compound  space group  method  result  experiment
monoclinic Ti₂NbO₂N₃  C2/m  DFT (r2SCAN)  calculated min. direct gap 1.38 eV  -
tetragonal sodium niobium sulfide Na₃NbS₄  I4̄2m  hybrid DFT (HSE06)  calculated min. direct gap 3.64 eV  -
orthorhombic Na₂RuONBr₅  Pmn2₁  hybrid DFT (HSE06)  calculated min. direct gap 3.14 eV  -
hexagonal calcium tin oxide Ca₃SnO  P6₃/mmc  hybrid DFT (HSE06)  calculated min. direct gap 0.80 eV; mass per unit volume 3.70 g/cm³; E_hull (compound itself excluded from the hull) 9 meV per atom  -
rock-salt MnTe  Fm-3m  hybrid DFT (HSE06)  calculated min. direct gap 1.86 eV  MnTe (NiAs type, P63/mmc): smallest direct gap = 1.3 eV (approximate)
monoclinic TlBi(IO₃)₄  Cc  hybrid DFT (HSE06)  calculated min. direct gap 3.74 eV  -
orthorhombic ZrTe₄Se  Cmcm  hybrid DFT (HSE06)  calculated min. direct gap 0.18 eV  -
tetragonal lanthanum gallium oxide LaGaO₃  P4/mbm  hybrid DFT (HSE06)  calculated min. direct gap 4.99 eV  LaGaO3 (Pnma): band gap = 4.4 eV
orthorhombic thallium silver telluride TlAgTe  Pnma  hybrid DFT (HSE06)  calculated min. direct gap 1.24 eV  -
hexagonal strontium calcium chloride Sr₂CaCl₆  P6̄2m  hybrid DFT (HSE06)  calculated min. direct gap 5.89 eV  -
tetragonal SrB₂S₄  I422  hybrid DFT (HSE06)  calculated min. direct gap 3.72 eV  -
rhombohedral bismuth gallium oxide BiGaO₃  R3c  hybrid DFT (HSE06)  calculated min. direct gap 4.57 eV; mass per unit volume 8.90 g/cm³; E_hull (compound itself excluded from the hull) 74 meV per atom  -
rhombohedral strontium gallium hydride SrGaH₅  R32  DFT (r2SCAN)  calculated min. direct gap 3.72 eV  -
monoclinic calcium mercury bromide CaHgBr₄  C2/m  hybrid DFT (HSE06)  calculated min. direct gap 3.04 eV  -
monoclinic Li₄Sr₃Si₂N₆  C2/m  hybrid DFT (HSE06)  calculated min. direct gap 3.24 eV  -
K3Y2V3O12  Ia-3d  hybrid DFT (HSE06)  calculated min. direct gap 5.09 eV  -